Computed values

Measurements on unstrained HfO2 (phase not stated) find a smallest direct gap of 5.9 eV. We ran GW (G0W0 from PBE) on hafnium oxide (HfO$_2$) in P4$_2$/mnm (using the TiO$_2$ cell parameters) and found that its theoretical smallest valence-to-conduction band gap at the same k-point is 6.021 eV.
As measured, unstrained WMoSe4 (alloy, P63/mmc) has a smallest direct gap of 1.6 eV (80 K, reflectance). We ran GFN1-xTB (tight binding) on tungsten molybdenum selenide (WMoSe$_4$) in P-3m1 ((0001) biaxial strain, ε = +1%) and found that its theoretical smallest valence-to-conduction band gap at the same k-point is 1.135 eV.
We ran PBEsol on InGaAl2Se6 in Cm and found that its theoretical smallest valence-to-conduction band gap at the same k-point is 0.659 eV.
When unstrained C1 Si1 (3C, F-43m) is measured, the smallest direct gap is 6.0 eV (298 K). When C1 Si1 in P3m1 ((10-10) biaxial strain, ε = -1.5%) is calculated with PBEsol, the theoretical smallest valence-to-conduction band gap at the same k-point is 2.684 eV.
When a 2D sheet of bismuth selenide (Bi$_2$Se$_3$) is calculated with PBEsol, the theoretical smallest valence-to-conduction band gap at the same k-point is 1.229 eV.
We ran GW (G0W0 from PBE) on gallium aluminum antimonide (GaAl$_2$Sb$_3$) in Imm2 and found that its theoretical smallest valence-to-conduction band gap at the same k-point is 1.652 eV.
We ran PBE on Br1 Cl1 Cu1 Na1 in R3m and found that its theoretical smallest valence-to-conduction band gap at the same k-point is 1.110 eV.
When hafnium zirconium sulfide (HfZrS$_4$) in P-4m2 is calculated with GW (G0W0 from PBE), the theoretical smallest valence-to-conduction band gap at the same k-point is 1.441 eV.
When ScIn2GaO6 in R3 (-2.4% uniaxial strain along [11-20], other dimensions held) is calculated with HSE06, the theoretical smallest valence-to-conduction band gap at the same k-point is 4.585 eV.
As measured, unstrained AgCl (Fm-3m) has a smallest direct gap of 5.1 eV (roughly, at an unstated temperature, from the absorption edge). We ran PBE+D3(BJ) on rock-salt AgCl ((110) biaxial strain, ε = -1.5%) and found that its theoretical smallest valence-to-conduction band gap at the same k-point is 2.929 eV.
Experiment gives Ag2O (Pn-3m) a band gap of 1.2 eV. We ran HSE03 on cuprite-structure Ag$_2$O and found that its theoretical smallest valence-to-conduction band gap at the same k-point is 1.056 eV.
We ran GW (G0W0 from PBE) on Cd3 S2 Se1 in P3m1 ((0001) biaxial strain, ε = -1%) and found that its theoretical smallest valence-to-conduction band gap at the same k-point is 1.256 eV.
When yttrium indium gallium nitride (Y$_3$In$_2$GaN$_6$) in P4mm is calculated with HSE03, the theoretical smallest valence-to-conduction band gap at the same k-point is 1.250 eV.
In the lab, unstrained BaTiO3 (Pm-3m) shows a band gap of 3.41 eV (thermal gap from high-temperature equilibrium conductivity (above 600 C), conductivity minimum vs PO2). When cubic BaTiO$_3$ (sheared by +3.6% between the [001] and [110] axes) is calculated with GW (G0W0 from LDA), the theoretical smallest valence-to-conduction band gap at the same k-point is 3.017 eV.
We ran r²SCAN on Al2 B1 N6 Sc3 in P3m1 and found that its theoretical smallest valence-to-conduction band gap at the same k-point is 3.053 eV.
We ran HSE06@PBE on anti-Ruddlesden-Popper Sr$_4$Sb$_2$O in I4/mmm and found that its theoretical smallest valence-to-conduction band gap at the same k-point is 1.817 eV.
When H$_3$TeCCl$_3$ in P2$_1$/c (-1% axial strain in the [010] direction) is calculated with HSE06@PBE, the theoretical smallest valence-to-conduction band gap at the same k-point is 4.142 eV.
Experimentally, GaN (P63mc) has a band gap of 3.4 eV (wurtzite, at Γ). We ran PBE0@PBE on wurtzite GaN in P6$_3$mc and found that its theoretical smallest valence-to-conduction band gap at the same k-point is 3.575 eV.
When K1 La1 O6 Ti1 Zr1 in I-4 ((001) biaxial strain, ε = -1.5%) is calculated with PBEsol, the theoretical smallest valence-to-conduction band gap at the same k-point is 2.799 eV.
Experiment gives RbBr (Fm-3m) a band gap of 7.4 eV (rocksalt). When rock-salt RbBr in Fm-3m is calculated with GW (G0W0 from PBE), the theoretical smallest valence-to-conduction band gap at the same k-point is 6.782 eV.
We ran PBEsol on indium gallium phosphide (In$_2$GaP$_3$) in P3m1 and found that its theoretical smallest valence-to-conduction band gap at the same k-point is 0.374 eV.
As measured, GaAlO3 (alloy, R-3c) has a band gap of 6.45 eV (film, XPS energy-loss onset). When gallium aluminum oxide (GaAlO$_3$) in Cm (+1% biaxial strain in (001), no Poisson relaxation) is calculated with HSE06@PBE, the theoretical smallest valence-to-conduction band gap at the same k-point is 4.674 eV.
When Cu2HgI4 (I-42m) is measured, the band gap is 1.96 eV (film, optical measurement). When beta-Cu$_2$HgI$_4$ (+1.2% axial strain in the [110] direction) is calculated with HSE06, the theoretical smallest valence-to-conduction band gap at the same k-point is 1.713 eV.
We ran revPBE on Cd3 S1 Se3 Zn1 in Pm ((001) biaxial strain, ε = +2.4%) and found that its theoretical smallest valence-to-conduction band gap at the same k-point is 0.577 eV.
When ScYO3 in P3m1 is calculated with HSEsol, the theoretical smallest valence-to-conduction band gap at the same k-point is 5.763 eV.
When Hf2 O8 Si1 Sn1 in I-4m2 ((001) biaxial strain, ε = +2%) is calculated with PBE0, the theoretical smallest valence-to-conduction band gap at the same k-point is 6.135 eV.
We ran PBE+D4 on Li2Zn2PAs in R3m (+2.4% biaxial strain in the (0001) plane) and found that its theoretical smallest valence-to-conduction band gap at the same k-point is 0.730 eV.
We ran PBEsol on As1 Na6 P1 Se8 in P-4 ((001) biaxial strain, ε = +1.5%) and found that its theoretical smallest valence-to-conduction band gap at the same k-point is 0.616 eV.
We ran r²SCAN on lanthanum aluminum tantalum sulfide (LaAlTa$_2$S$_8$) in Cm (-3% biaxial strain in (001), no Poisson relaxation) and found that its theoretical smallest valence-to-conduction band gap at the same k-point is 1.191 eV.
We ran PBEsol on O4 Si1 Sn1 in P2 ((001) biaxial strain, ε = -1%) and found that its theoretical smallest valence-to-conduction band gap at the same k-point is 2.660 eV.
We ran HSE03 on scandium gallium nitride (ScGaN$_2$) in Pmmn (using the ScInN$_2$ cell parameters) and found that its theoretical smallest valence-to-conduction band gap at the same k-point is 2.010 eV.
We ran PBEsol on Sc5In2N7 in C2/m (-0.8% biaxial strain in the (010) plane) and found that its theoretical smallest valence-to-conduction band gap at the same k-point is 0.811 eV.